{"compound": "MgSc₂S₄", "space_group": "Cmcm", "method": "HSE", "computed band gap [eV]": 1.71, "experimental value": "MgSc2S4 (Fd-3m): band gap = 3.0 eV (powder, 300 K, optical)"}
{"compound": "NbGa₃B₂", "space_group": "Amm2", "method": "the learned potential PET-MAD, at its own relaxed structure and not DFT's", "volume in a learned potential, at its own relaxed structure [Å³ per atom]": 14.34, "formation energy in a learned potential, at its own relaxed structures [eV per atom]": -0.060, "energy above rivals in a learned potential, at its own relaxed structures [meV per atom]": 328}
{"compound": "KAl₂TaO₆", "space_group": "Pna2₁", "system": "ISPIN = 1", "method": "r²SCAN", "density [g/cm³]": 4.79, "cohesive energy [eV/atom]": 6.35}
{"compound": "Ag₃Cu₂F₉", "space_group": "R3̄c", "method": "r²SCAN", "remark": "the magnetic order is undecided", "magnetic moment [μB per atom]": 0.29}
{"compound": "AgCuFe2Te4", "space_group": "I-4", "system": "(123) surface", "method": "r2SCAN+rVV10", "remark": "may be polar", "surface energy [J/m²]": 0.43}
{"compound": "Cu₃ScTi₃O₉", "space_group": "P3", "method": "r²SCAN", "bulk modulus [GPa]": 113}
{"compound": "V3CoNi2Si3", "space_group": "P21/c", "method": "r²SCAN", "bulk modulus [GPa]": 173}
{"compound": "YCu3ScTc3O12", "space_group": "R-3", "method": "r2SCAN+U+rVV10", "largest atomic moment [μB]": 1.58, "magnetisation [T]": 0.33, "lead of parallel spins over the best other order [meV per magnetic atom]": -118.1}
{"compound": "LaYCo4B4", "space_group": "P4/mmm", "method": "r²SCAN", "shear modulus [GPa]": 98, "Young's modulus [GPa]": 241}
{"compound": "Ti₂W₅Fe₆", "space_group": "R3̄m", "system": "double counting: fixed, bands: r2scan, kelvin: 600", "method": "r2SCAN+DMFT at 600 K with a fixed double counting", "magnetic ions' share of the states at the poorer edge of the gap by DMFT, taken as 0 if there is no gap or a wide band sets it [%]": 0.00}
{"compound": "SiNF", "space_group": "Pca2₁", "method": "r²SCAN", "shear modulus [GPa]": 42, "Young's modulus [GPa]": 99}
{"compound": "AgCu₂SbS₄", "space_group": "I4̄2m", "method": "r²SCAN", "volume [Å³ per atom]": 20.8}
{"compound": "CsCuMgF₆", "space_group": "Cm", "method": "r2SCAN+U", "bulk modulus [GPa]": 60}
{"compound": "Nb₃Mn₃AlSi₂", "space_group": "P6̄2m", "system": "(112̄1) face", "method": "r²SCAN", "surface energy [J/m²]": 2.03}
{"compound": "Cs9TaAs8I6", "space_group": "P4", "system": "start: HSE06", "method": "G₀W₀@HSE06", "least direct gap by G0W0 from HSE06 [eV]": 3.78, "excess of the least direct gap over the band gap by G0W0 from HSE06 [eV]": 0.04}
{"compound": "MoC", "space_group": "P4₂mc", "system": "(112) face", "method": "r²SCAN", "surface energy [J/m²]": 3.50}